As measured, C10H2F4 (P21/c) has a volume of 12.46 Å³/atom (180 K, diffraction). When C<sub>10</sub>H<sub>2</sub>F<sub>4</sub> [P2<sub>1</sub>/c] is calculated with r2SCAN+rVV10, the atomic volume is 11.7 Å³/atom. We ran r2SCAN meta-GGA on Sc<sub>3</sub>RhPd<sub>2</sub> [P4/mmm] and found that its average QTAIM charge of Sc is 1.59 e, its average QTAIM charge of Rh is -1.68 e and its average QTAIM charge of Pd is -1.54 e. When La<sub>2</sub>Pd<sub>3</sub>AgSi<sub>4</sub> [P-4m2] is calculated with r2SCAN meta-GGA, the imaginary dielectric function ε<sub>2</sub> (interband only) at 0.5 eV is 48, the imaginary dielectric function ε<sub>2</sub> (interband only) at 0.75 eV is 32, the imaginary dielectric function ε<sub>2</sub> (interband only) at 1 eV is 24, the imaginary dielectric function ε<sub>2</sub> (interband only) at 1.25 eV is 22, the imaginary dielectric function ε<sub>2</sub> (interband only) at 1.5 eV is 16 and the imaginary dielectric function ε<sub>2</sub> (interband only) at 2 eV is 14. When CaY<sub>2</sub>Pd<sub>4</sub>Ga<sub>2</sub> [C2/m] is calculated with r2SCAN meta-GGA, the imaginary dielectric function ε<sub>2</sub> (interband only) at 3 eV is 6.8 and the imaginary dielectric function ε<sub>2</sub> (interband only) at 5 eV is 7.0. We ran r2SCAN meta-GGA on ScB4 [P4/mbm] and found that its principal EFG component V<sub>zz</sub> at the Sc site is -0.44 ×10²¹ V/m², its electric field gradient asymmetry η at the scandium nucleus is 0.39, its absolute value of the nuclear quadrupole coupling constant of scandium is 2.32 MHz and its highest-frequency Sc NQR line is 0.489 MHz. We ran r2SCAN meta-GGA on Fe<sub>2</sub>Pd<sub>7</sub>Cu<sub>2</sub> [C2/m] and found that its formation energy is -0.07 eV atom⁻¹. We ran r2SCAN meta-GGA on Ca<sub>2</sub>Au<sub>4</sub>GaAl<sub>3</sub> [P-4m2] and found that its imaginary dielectric function ε<sub>2</sub> (interband only) at 0.5 eV is 96, its imaginary dielectric function ε<sub>2</sub> (interband only) at 0.75 eV is 71, its imaginary dielectric function ε<sub>2</sub> (interband only) at 1 eV is 43, its imaginary dielectric function ε<sub>2</sub> (interband only) at 1.25 eV is 25, its imaginary dielectric function ε<sub>2</sub> (interband only) at 1.5 eV is 21 and its imaginary dielectric function ε<sub>2</sub> (interband only) at 2 eV is 15. When V<sub>4</sub>Mo<sub>3</sub>Pd [P4/mmm] is calculated with r2SCAN meta-GGA, the V 3d contribution to N(E<sub>F</sub>) in states per eV per V atom is 0.81, the Mo 4d contribution to N(E<sub>F</sub>) in states per eV per Mo atom is 0.41 and the Pd 4d contribution to N(E<sub>F</sub>) in states per eV per Pd atom is 0.36. When Mg<sub>2</sub>TaN<sub>3</sub> [C2/m] is calculated with r2SCAN meta-GGA, the G is 149 GPa, the elastic modulus is 358 GPa, the Poisson coefficient is 0.20, the calculated density is 7.23 g cm⁻³, the bulk modulus (K) is 199 GPa and the A<sub>U</sub> is 0.44. When FeNi<sub>12</sub>Zn<sub>3</sub> [P4/mmm] is calculated with r2SCAN meta-GGA, the net magnetic moment μ is 0.58 μ_B/atom. When MgGa<sub>2</sub>GeO<sub>6</sub> [C2/c] is calculated with r2SCAN meta-GGA, the absolute value of the nuclear quadrupole coupling constant of gallium is 23.9 MHz, the highest-frequency Ga NQR line is 13.0 MHz, the principal EFG component V<sub>zz</sub> at the Ge site is -8.49 ×10²¹ V/m², the electric field gradient asymmetry η at the germanium nucleus is 0.19, the absolute value of the nuclear quadrupole coupling constant of germanium is 40.2 MHz and the highest-frequency Ge NQR line is 6.68 MHz. We ran r2SCAN meta-GGA on Hf<sub>2</sub>Cu<sub>3</sub>Au [P4mm] and found that its ⟨V<sub>Bader</sub>⟩(Hf) is 14.1 Å^3, its ⟨V<sub>Bader</sub>⟩(Cu) is 15.1 Å^3 and its ⟨V<sub>Bader</sub>⟩(Au) is 21.3 Å^3. When NbFeAs [Pnma] is calculated with r2SCAN meta-GGA, the Nb 4d contribution to N(E<sub>F</sub>) in states per eV per Nb atom is 0.76, the Fe 3d contribution to N(E<sub>F</sub>) in states per eV per Fe atom is 0.71, the As 4s contribution to N(E<sub>F</sub>) in states per eV per As atom is 0.014 and the As 4p contribution to N(E<sub>F</sub>) in states per eV per As atom is 0.10. When La<sub>2</sub>UZrN<sub>4</sub> [P2/m] is calculated with HSE06 hybrid DFT, the highest U on-site moment magnitude within atom-centered spheres is 0.94 μ_B. We ran r2SCAN meta-GGA on Ba<sub>2</sub>LaF<sub>6</sub> [Immm] and found that its ⟨V<sub>Bader</sub>⟩(Ba) is 25.5 Å^3, its ⟨V<sub>Bader</sub>⟩(La) is 19.6 Å^3 and its ⟨V<sub>Bader</sub>⟩(F) is 15.2 Å^3. We ran r2SCAN meta-GGA on BaYCu<sub>2</sub>O<sub>5</sub> [P4/mmm] and found that its largest sphere-integrated spin magnetic moment is 0.64 μ_B. We ran r2SCAN meta-GGA on Ni<sub>2</sub>Rh<sub>3</sub>Ir [P4/mmm] and found that its bulk resistivity times mean free path along the axis where the product is largest is 14.5 ×10⁻¹⁶ Ω m². When ScMg<sub>2</sub>Ni<sub>9</sub> [R-3m] is calculated with r2SCAN meta-GGA, the G is 74.4 GPa, the elastic modulus is 192 GPa, the Poisson coefficient is 0.29, the calculated density is 6.82 g cm⁻³, the bulk modulus (K) is 155 GPa and the A<sub>U</sub> is 0.22. We ran r2SCAN+U on Ba<sub>2</sub>NiFe<sub>10</sub>Sn<sub>2</sub>O<sub>22</sub> [P-3m1] and found that its abs(m<sub>spin</sub>) on Ni (SOC) is 1.63 μ_B and its total spin magnetization with SOC is 11.99 μB per formula unit. When Li3TaO4 [Pmn21] is calculated with r2SCAN meta-GGA, the principal EFG component V<sub>zz</sub> at the Ta site is 13.3 ×10²¹ V/m², the electric field gradient asymmetry η at the tantalum nucleus is 0.28, the absolute value of the nuclear quadrupole coupling constant of tantalum is 1018 MHz and the highest-frequency Ta NQR line is 216 MHz. We ran r2SCAN meta-GGA on AgZnF<sub>6</sub> [R-3] and found that its net magnetic moment μ is 0.00 μ_B/atom. We ran r2SCAN shifted to the HSE06 gap on CsSr2OsO5 [Immm] and found that its index of refraction for a-polarized light (589 nm) is 2.70, its refractive index n<sub>b</sub> at 589 nm is 2.13 and its c-axis refractive index at 589 nm is 2.21. When C<sub>18</sub>H<sub>15</sub>NO<sub>3</sub> [P-1] is calculated with r2SCAN+rVV10, the number of 2p electrons per nitrogen atom in filled states is 3.5 and the occupied N 2p band centre relative to the VBM is -5.33 eV. We ran r2SCAN meta-GGA on Sc<sub>8</sub>Ni<sub>2</sub>Ir [C2/m] and found that its atomic volume is 19.7 Å³/atom. We ran r2SCAN+rVV10 on C17H14BFN2O2 [P21] and found that its hole effective mass along the b axis is 1.7 m_e. When LaGdNi<sub>4</sub>In<sub>2</sub> [Pmm2] is calculated with r2SCAN meta-GGA, the number of 5d electrons per lanthanum atom in filled states is 2.4, the barycentre of the filled part of the La 5d band referenced to the Fermi energy is -2.55 eV, the number of 4f electrons per lanthanum atom in filled states is 0.2, the barycentre of the filled part of the La 4f band referenced to the Fermi energy is -1.71 eV, the number of 5d electrons per gadolinium atom in filled states is 2.2 and the barycentre of the filled part of the Gd 5d band referenced to the Fermi energy is -2.55 eV. When natrochalcite-type Mo2Co2NaO10H3 is calculated with r2SCAN+U, the effective electron mass at 11° to the c direction is 3.9 m_e, the effective mass of electrons at an angle of 11° to the normal of the (100) plane is 7.8 m_e and the electron effective mass along b is 9.3 m_e. When Ag<sub>3</sub>ReBr<sub>2</sub>F<sub>6</sub> [C2/m] is calculated with r2SCAN meta-GGA, the atomic volume is 18.8 Å³/atom. We ran r2SCAN+rVV10 on K<sub>2</sub>NiSe<sub>2</sub> [Immm] and found that its atomic volume is 25.0 Å³/atom. We ran r2SCAN meta-GGA on PaPdSi [P3m1] and found that its atomic volume is 19.4 Å³/atom. We ran r2SCAN meta-GGA on SnGeSi<sub>2</sub> [I-42d] and found that its theoretical lowest direct energy gap with spin–orbit effects is 0.82 eV. When C<sub>14</sub>H<sub>13</sub>N<sub>3</sub>O<sub>8</sub> [P-1] is calculated with r2SCAN+rVV10, the theoretical E<sub>g</sub>^dir is 1.67 eV.